Computed values

| formula | space group | expt. | functional | remark | result |
|---|---|---|---|---|---|
| LuThBi | #129 | - | r²SCAN+rVV10 | the magnetic order is undecided | maximum on-site magnetic moment 0.20 μ_B; net magnetization 0.04 T; absolute DOS spin polarization at E_F 12 %; energetic preference for ferromagnetism over the lowest-lying alternative ordering -0.3 meV per magnetic atom |
| Th₂OCl | #164 | - | r²SCAN+rVV10 | the magnetic order is undecided | maximum on-site magnetic moment 0.11 μ_B; net magnetization 0.05 T; absolute DOS spin polarization at E_F 9 % |
| Bi₂Al₂Cr₂O₉ | #55 | - | r2SCAN | - | maximum on-site magnetic moment 2.19 μ_B; net magnetization 0.00 T; energetic preference for ferromagnetism over the lowest-lying alternative ordering -3 meV per magnetic atom |
| ThIr2P2 | P4/nmm | - | r2SCAN | the magnetic order is undecided | maximum on-site magnetic moment 0.19 μ_B; net magnetization 0.00 T; absolute DOS spin polarization at E_F 0.0 %; energetic preference for ferromagnetism over the lowest-lying alternative ordering -1 meV per magnetic atom |
| Eu(OH)3 | P63/m | - | r²SCAN+rVV10 | the magnetic order is undecided | maximum on-site magnetic moment 5.97 μ_B; net magnetization 1.12 T; energetic preference for ferromagnetism over the lowest-lying alternative ordering 0.0 meV per magnetic atom |
| BaCoF₄ | #36 | ordered moment = 3.4 μB (for Co, 4.7 K) | r2SCAN | - | maximum on-site magnetic moment 2.54 μ_B; net magnetization 0.00 T; energetic preference for ferromagnetism over the lowest-lying alternative ordering -46 meV per magnetic atom |
| Li₃Ti₄O₉ | #8 | - | r2SCAN | the magnetic order is undecided | maximum on-site magnetic moment 0.24 μ_B; net magnetization 0.07 T; absolute DOS spin polarization at E_F 95 %; energetic preference for ferromagnetism over the lowest-lying alternative ordering 5 meV per magnetic atom |
| Fe3PdF12 | C2/c | - | r²SCAN+U | - | maximum on-site magnetic moment 4.07 μ_B; net magnetization 0.00 T; energetic preference for ferromagnetism over the lowest-lying alternative ordering -60.9 meV per magnetic atom |
| NaVWSbO₈ | #3 | - | r²SCAN+U | the magnetic order is undecided | maximum on-site magnetic moment 0.77 μ_B; net magnetization 0.09 T; energetic preference for ferromagnetism over the lowest-lying alternative ordering -0.1 meV per magnetic atom |
| FePdOCl3 | Pm | - | r²SCAN+U+rVV10 | - | maximum on-site magnetic moment 3.77 μ_B; net magnetization 0.00 T; energetic preference for ferromagnetism over the lowest-lying alternative ordering -157 meV per magnetic atom |
| EuB2O3F2 | Pnc2 | - | r2SCAN | the magnetic order is undecided | maximum on-site magnetic moment 6.83 μ_B; net magnetization 1.05 T; energetic preference for ferromagnetism over the lowest-lying alternative ordering 0.0 meV per magnetic atom |
| Na₃Cu₂As₂ | #6 | - | r2SCAN | the magnetic order is undecided | maximum on-site magnetic moment 0.05 μ_B; net magnetization 0.02 T; absolute DOS spin polarization at E_F 33 %; energetic preference for ferromagnetism over the lowest-lying alternative ordering 1 meV per magnetic atom |
| NiMnTeO₆ | #102 | - | r²SCAN+U | - | maximum on-site magnetic moment 2.75 μ_B; net magnetization 0.63 T; energetic preference for ferromagnetism over the lowest-lying alternative ordering 12 meV per magnetic atom |
| LaCoI | #164 | - | r²SCAN+rVV10 | the magnetic order is undecided | maximum on-site magnetic moment 1.74 μ_B; net magnetization 0.15 T; absolute DOS spin polarization at E_F 33 %; energetic preference for ferromagnetism over the lowest-lying alternative ordering 1 meV per magnetic atom |
| double perovskite La₂NiMnO₆ | #14 | net moment = 0.495 μB/atom (roughly, at 5 K, from the saturation magnetisation, on a polycrystal); La2NiMnO6 (double perovskite): ordered moment = 3 μB (ceramic, for Mn, neutron diffraction) | PBE | - | maximum on-site magnetic moment 2.55 μ_B; net magnetization 0.49 T; energetic preference for ferromagnetism over the lowest-lying alternative ordering 5.1 meV per magnetic atom |
| MnBr | #12 | - | r²SCAN+U+rVV10 | - | maximum on-site magnetic moment 4.50 μ_B; net magnetization 0.00 T; energetic preference for ferromagnetism over the lowest-lying alternative ordering -188.2 meV per magnetic atom |